DFT results

r²SCAN run on Sn2AgTmTe4 [Cmmm, No. 65] finished: formation energy = -0.62 eV/atom
PBEsol+U+V run on Sr2MnInO5 [Ima2], element: Mn finished: mean Hubbard parameter U from linear-response calculations = 7.02 eV, average intersite interaction V with the ligands from linear-response theory = 1.38 eV, d-orbital contribution to the valence band maximum from PBEsol+U+V = 0.0 %
r²SCAN run on Co5YP3 [Pnma, No. 62] finished: atomic volume = 12.1 Å3/atom
r²SCAN run on Ba2CrO4 [Pnma] finished: theoretical electronic band gap = 1.59 eV
HSE06 run on Zn2NBr [Pna2_1, No. 33] finished: theoretical E_g (direct) = 3.38 eV [measured: band gap 3.28 eV]
HSE06 run on RbGeI3 [P2_12_12_1, No. 19] finished: theoretical electronic band gap = 2.80 eV
r2SCAN+U run on Li2AlCrO4 [P2/m] finished: max. atomic moment = 2.41 μ_B, saturation magnetic polarisation J_s = 0.00 T, ferromagnetic stabilization energy relative to the lowest competing magnetic order = -38 meV per magnetic atom
r2SCAN+rVV10 run on FeCuSe2 [R3m, No. 160] finished: formation energy = -0.30 eV/atom
PBEsol run on Mo2W2Na3O13 [I4/mmm, No. 139] finished: formation energy = -2.11 eV/atom
PBE run on ZnNiLa [Pnma, No. 62] finished: atomic volume = 20.0 Å3/atom
PBE run on Na2BeCl4 [Cmcm] finished: crystallographic density D_x = 1.93 g/cm^3, formation energy ΔE_cp relative to the most competing phases = 30 meV per atom, atomisation energy per atom = 3.34 eV/atom
r²SCAN run on AlSiO2(PO4) [P1] finished: formation energy = -2.86 eV/atom
r2SCAN+rVV10 run on Cd13Sb10 [P1, No. 1] finished: formation energy = -0.05 eV/atom
r²SCAN run on Al4Co8MoNb3 [Pm-3m, No. 221] finished: formation energy = -0.40 eV/atom
HSE06 run on BeZnMg2Te4 [I-4, No. 82] finished: theoretical electronic band gap = 3.06 eV
r2SCAN+rVV10 run on RbRh2As2 [I4/mmm] finished: total magnetic moment per atom = 0.00 μB/atom
r2SCAN+rVV10 run on PbTlI3 [Cmcm, No. 63] finished: total magnetic moment per atom = 0.00 μB/atom
PBE run on Ni3Si3Se2S [Pmn2_1, No. 31] finished: formation energy = -0.33 eV/atom
r²SCAN run on V2MnFe [Fm-3m] finished: formation energy = -0.15 eV/atom
HSE06 run on InOF [Fddd, No. 70] finished: atomic volume = 12.6 Å3/atom [measured: volume 12.48 Å³/atom (diffraction)]
PBE run on Fe2BaO4 [P-31m, No. 162] finished: formation energy = -1.86 eV/atom
r²SCAN run on Co3Y [R-3m, No. 166] finished: total magnetic moment per atom = 1.01 μB/atom [measured: saturation moment per atom 0.38 μB (crystalline, average Co moment)]
r²SCAN run on AlMg2Si2N5 [P2_1, No. 4] finished: total magnetic moment per atom = 0.00 μB/atom
r2SCAN+D4 run on C10S4Cl4 [P-1, No. 2] finished: crystallographic density D_x = 2.06 g/cm^3, formation energy ΔE_cp relative to the most competing phases = 189 meV per atom
r2SCAN+U+rVV10 run on MnRbF4 [P-1, No. 2] (remark: the magnetic order is undecided) finished: max. atomic moment = 3.24 μ_B, saturation magnetic polarisation J_s = 0.54 T, ferromagnetic stabilization energy relative to the lowest competing magnetic order = 0.0 meV per magnetic atom [measured: MnRbF4 (phase not stated): ordered moment 2.97 μB (for Mn, 1.5 K, neutron powder diffraction)]
r2SCAN+rVV10 run on KRb2CsS4 [P3m1, No. 156] finished: atomic volume = 33.9 Å3/atom
HSE06 with spin-orbit coupling run on ThTe2Se [P2_1/m, No. 11] finished: bandgap calculated using HSE06 with SOC = 0.82 eV, HSE06 spin splitting at the valence band maximum = 0.000 meV, HSE06 Rashba coefficient α_R at the VBM = 0.00 eV Å, HSE06 spin splitting at the conduction band minimum = 0.000 meV, Rashba parameter at the conduction band minimum (HSE06) = 0.00 eV Å, valley splitting Δ_v of the valence band edge at the HSE06 level = 0.000 meV
r2SCAN+U run on TiMnBa2O6 [R-3m, No. 166] finished: degree of spin polarisation of a current flowing in the best direction = 0.0 %, maximum altermagnetic splitting ΔE_max = 0.00 eV, average altermagnetic spin splitting = 0.000 eV
r²SCAN run on RuZrLiH6 [F-43m, No. 216] finished: crystallographic density D_x = 4.78 g/cm^3, formation energy ΔE_cp relative to the most competing phases = 9 meV per atom, atomisation energy per atom = 3.45 eV/atom, N(E_F) = 0.39 per eV per atom
HSE06 run on AuRbSe [Cmcm, No. 63] finished: theoretical electronic band gap = 2.66 eV
r²SCAN run on Pd3Fe11Li2N4 [Pmmm, No. 47] finished: formation energy = -0.20 eV/atom
HSE06 run on Cs2TlF5 [P4/mmm] finished: formation energy = -2.41 eV/atom